Computed values

At the PBEsol level, triclinic Co<sub>2</sub>NiCu<sub>4</sub> (P1, triclinic) (lattice fixed to that of Co<sub>2</sub>PtCu<sub>4</sub>) shows a theoretical E<sub>gap</sub> of 0.00 eV.

At the r2SCAN level, orthorhombic CsMg<sub>3</sub>ZnPAs<sub>2</sub> (Pmm2, orthorhombic) shows a volume per atom of 25.3 A^3/atom.

According to HSE06, Mg2In4AlZnSn4 (I222) (-1% biaxial strain in the (010) plane) (remark: doubtful) has an E(ε) − E(0) of 1.564 meV atom⁻¹.

According to HSE06+D3(BJ), orthorhombic HfTe<sub>5</sub> (hafnium pentatelluride) (Cmcm, orthorhombic) (+3% strain along [001], no Poisson relaxation) has a theoretical E<sub>gap</sub> of 0.00 eV. When unstrained HfTe5 (Cmcm) is measured, the band gap is 0.01 eV (single crystal, 4.2 K, magneto-infrared Landau level spectroscopy).

At the SevenNet-0 (machine-learned potential) level, Cd4Ag5 (I4/mmm) shows a min. optical phonon freq. at Γ (imag. as negative) of 58.95 cm^-1.

According to PBEsol, AgH2OCl (Pmma) (-1% biaxial strain in the (001) plane) has a median photon energy hν for optical transitions of 8.208 eV, an E(ε) − E(0) of 0.352 meV atom⁻¹ and an average of the two in-plane principal stresses (tension taken as positive) of -0.325 GPa.

According to rev-vdW-DF2, WMoAs2Br2 (P3m1) (-2% (0001) biaxial strain) has an average electron effective mass of 0.40 mₑ.

According to r2SCAN, Hf3ZrSb4O2 (Amm2) has a density of 5.754 g/cc, an average nearest-neighbor distance of 2.286 angstrom, a cell parameter a of 7.787 angstrom, a b of 7.785 angstrom, a c-axis lattice parameter of 10.91 angstrom and a ⟨d⟩ from the Sb site to its 4 NNs of 2.874 angstrom.

At the r2SCAN+rVV10 level, trigonal Co<sub>2</sub>AlGa<sub>2</sub> (P-3m1, trigonal) shows a density of states within about 0.2 eV of the Fermi energy of 0.764 states/eV per atom.

According to optB86b-vdW, tetragonal USn (P4/mmm, tetragonal) has a density of states within about 0.2 eV of the Fermi energy of 2.415 states/eV per atom, a mean Fermi speed of 1.774 10⁵ m/s, a spin polarization near the Fermi level of 58.58 % and a highest spin magnetic moment among all atomic sites of 2.315 μB.

At the r2SCAN+SOC level, triclinic TaNb<sub>2</sub>MoC<sub>4</sub> (P1, triclinic) (P1 configuration) (remark: doubtful: it includes the strain energy of another functional's geometry) shows a heat of formation of -0.53 eV atom⁻¹.

At the mTASK level, Zr4Au4AlGa3 (P-43m) shows a median photon energy hν for optical transitions of 3.168 eV.

At the PET-OMat-S (machine-learned potential) level, wurtzite manganese sulfide (at 1.5 GPa) (remark: not the ground state) shows a volume per atom of 22.1 A^3/atom. When MnS (F-43m) at ambient pressure is measured, the volume is 21.95 Å³/atom (diffraction).

At the rev-vdW-DF2 level, monoclinic ZrHfS<sub>3</sub>Se (Cm, monoclinic) (remark: doubtful) shows an average electron effective mass of 0.56 mₑ.

At the rVV10 level, C2H9N4Se4P (Cc) shows a volume per atom of 14.2 A^3/atom.

According to HSE06, La4GeZrO10 (Amm2) has an absorption edge at α = 10 μm⁻¹ of 5.810 eV, a reflectance at 589 nm of 10.11 %, an optical constant n at 589 nm of 1.933, a k at 589 nm of 0.000, an optical constant n at 193 nm of 2.504 and a k at 193 nm of 0.306.

At the PBEsol level, rhombohedral Sc<sub>2</sub>InTe (R3m, rhombohedral) shows a volume per atom of 24.5 A^3/atom.

At the r2SCAN level, tetragonal Nb<sub>4</sub>FeIr<sub>3</sub> (I4/mmm, tetragonal) (remark: without LO-TO splitting) shows a highest optical phonon frequency at Γ of 256 cm^-1.

According to M08-HX, tetragonal CsKSe (P4/nmm, tetragonal) (lattice fixed to that of CsTlSe) has a theoretical E<sub>gap</sub> of 4.46 eV.

According to PBEsol, Sn5Pb2Si3 (Imm2) has a volume per atom of 30.8 A^3/atom.

According to vdW-DF-cx, Rh4NiCu (P3m1) has a net magnetization of 0.26 Bohr magnetons per atom.

According to HSE06, monoclinic Sr<sub>2</sub>BiSbO<sub>4</sub>BrCl (Pm, monoclinic) (at 2 GPa) has a theoretical E<sub>gap</sub> of 4.49 eV.

According to PET-OMAD-S (machine-learned potential), Hf6C3N (C2) (remark: without LO-TO splitting) has a highest optical phonon frequency at Γ of 613 cm^-1.

At the r2SCAN level, HgSe (I-43m) shows a volume per atom of 37.9 A^3/atom. In experiments on HgSe (F-43m), the volume is 28.15 Å³/atom (diffraction).